Simulation summary

- lithium ruthenium oxide LiRuO$_{3}$ (C2/m): GGA-PBEsol V/N 10.1 Å³ per atom
- copper silver cadmium iodide CuAg$_{3}$Cd$_{2}$I$_{8}$ (C2): HSE V/N 38.4 Å³ per atom
- Cd$_{2}$AgBSe$_{4}$ (I-4): GGA-PBEsol V/N 23.3 Å³ per atom
- ZnAl$_{3}$ intermetallic (P4/mmm): r²SCAN V/N 15.6 Å³ per atom
- Ga$_{3}$Al$_{2}$N$_{3}$As$_{2}$ (C2): HSE V/N 14.9 Å³ per atom
- BAl$_{4}$PSb$_{4}$ (Cm): MACE-MPA-0 (machine-learned potential) V/N 25.5 Å³ per atom
- Ta3Ir2PdGaAlIn (Pm): GGA-PBEsol V/N 15.9 Å³ per atom
- Zr$_{3}$In intermetallic (P6$_{3}$/mmc): r²SCAN V/N 22.5 Å³ per atom; vs expt.: Zr3In (Pm-3m): volume = 22.18 Å³/atom (diffraction)
- magnesium cadmium copper oxide MgCd$_{2}$CuO$_{4}$ (Cmmm): r²SCAN V/N 11.8 Å³ per atom
- La$_{3}$Mn$_{4}$Sn$_{4}$ intermetallic (Immm): r²SCAN (remark: not the ground state) V/N 25.1 Å³ per atom
- Hg$_{2}$Fr$_{8}$AsP$_{3}$ (Pm): r²SCAN V/N 48.1 Å³ per atom
- Ba4YO5 (I4): SevenNet-0 (machine-learned potential) V/N 20.7 Å³ per atom
- CuRb$_{5}$O$_{2}$Te (P4/mmm): BEEF-vdW V/N 35.1 Å³ per atom
- aluminum indium gallium phosphide AlIn$_{3}$Ga$_{6}$P$_{10}$ (P1): GGA-PBEsol V/N 21.6 Å³ per atom
- cobalt zinc germanide Co$_{2}$ZnGe (P4/mmm): r²SCAN V/N 11.5 Å³ per atom
- Mn$_{2}$Fe$_{5}$Co intermetallic (P3m1): r²SCAN V/N 10.0 Å³ per atom
- Ba$_{5}$Se$_{3}$STe (Imm2): r²SCAN V/N 37.4 Å³ per atom
- In3Bi3Te2Se4 (P1): GGA-PBEsol V/N 30.1 Å³ per atom
- B2 AlPt: GGA-PBEsol V/N 14.4 Å³ per atom
- strontium thallium sulfide SrTl$_{2}$S$_{2}$ (R-3m): rev-vdW-DF2 V/N 29.9 Å³ per atom
- cesium palladium hydride Cs$_{2}$PdH$_{4}$ (P4$_{2}$/mnm): HSE V/N 24.9 Å³ per atom
- Hf$_{2}$Al intermetallic (P6$_{3}$/mmc): HSE V/N 19.9 Å³ per atom
- Pd$_{2}$Au$_{2}$AgCu$_{2}$ intermetallic (C2/m): PET-OMat-S (machine-learned potential) V/N 15.4 Å³ per atom
- calcium copper germanide Ca$_{2}$Cu$_{3}$Ge (P6$_{3}$/mmc): PET-MAD-S 1.6 (machine-learned potential) V/N 17.4 Å³ per atom